Calculated properties

According to PBE+D3(BJ), Mo3VS4Se4 [P3m1] (-0.5% biaxial strain in the (0001) plane) has a cell volume per atom of 18.2 Å^3/atom.

At the PBE+D2 level, bcc Sn [Im-3m] shows a cell volume per atom of 27.5 Å^3/atom. Measurements on Sn (I41/amd) find a volume of 27.05 Å³/atom (diffraction).

According to optB88-vdW, gamma-Ge₃N₄ [Fd-3m] has a cell volume per atom of 10.4 Å^3/atom.

At the PET-MAD-S 1.6 (machine-learned potential) level, rhombohedral CdSiAs₂ [R3m] (+1.2% biaxial strain in the (0001) plane) shows a cell volume per atom of 25.4 Å^3/atom.

At the GGA-PBEsol level, trigonal WTiN₂ [P-3m1] shows a cell volume per atom of 9.7 Å^3/atom.

According to PET-OMat-S (machine-learned potential), orthorhombic TaNb₂Ru₉ [Cmmm] (+1.6% biaxial strain in the (100) plane) has a cell volume per atom of 15.1 Å^3/atom.

According to r²SCAN, tetragonal BaO₂ has a cell volume per atom of 16.6 Å^3/atom. Experimentally, it has a volume of 16.33 Å³/atom (diffraction).

According to CHGNet 0.3.0 (machine-learned potential), monoclinic In₂AlAsSb₂ [Pm] (-0.5% biaxial strain in the (010) plane) has a cell volume per atom of 31.7 Å^3/atom.